Computed values

1. hexagonal CrN (chromium nitride) (P63mc): DFT (r2SCAN) volume 8.1 Å³/atom; vs expt.: CrN (Fm-3m): volume 8.92 Å³/atom (diffraction)
2. tetragonal intermetallic Mn2CoAl3 (P4/mmm): DFT-PBEsol volume 12.2 Å³/atom
3. tetragonal B5N2P2As (I-4m2), at 5 gigapascals: BEEF-vdW volume 9.5 Å³/atom
4. cubic intermetallic LiTaPtZn (F-43m): DFT-PBEsol volume 14.2 Å³/atom
5. rhombohedral Cd4Zn3S6Se (R3m), +1% biaxial strain parallel to (0001): SevenNet-l3i5 (machine-learned potential) volume 24.3 Å³/atom
6. FePt2Ni (P4/mmm): HSE03 volume 13.8 Å³/atom
7. tetragonal intermetallic PdPt3 (I4/mmm): MACE-MPA-0 (machine-learned potential) volume 15.5 Å³/atom
8. Zr4AlN3 (Pm-3m): MACE-MPA-0 (machine-learned potential) volume 14.4 Å³/atom
9. Lu3ScB8 (P6/mmm): r2SCAN+SOC volume 10.8 Å³/atom
10. SnCSi (Imm2), +1.2% biaxial strain in the (001) plane: hybrid DFT (HSE06) volume 17.2 Å³/atom
11. cubic intermetallic NbW2Mo (F-43m): SCAN+rVV10 volume 16.0 Å³/atom
12. cubic intermetallic RhNi7 (Fm-3m): PET-OMat-S (machine-learned potential) volume 11.3 Å³/atom
13. orthorhombic intermetallic NbRh5 (Cmmm), +1.2% biaxial strain parallel to (001): hybrid DFT (HSE06) volume 14.2 Å³/atom
14. InAuNiSn (P3m1), -0.75% biaxial strain in the (11-20) plane: hybrid DFT (HSE06) volume 19.4 Å³/atom
15. trigonal Ga2AlN3 (gallium aluminum nitride) (P3m1), uniaxial [0001] strain of +1%: DFT (r2SCAN) volume 11.2 Å³/atom
16. orthorhombic Hg2ZnSeTe2 (Imm2): DFT (LDA) volume 29.4 Å³/atom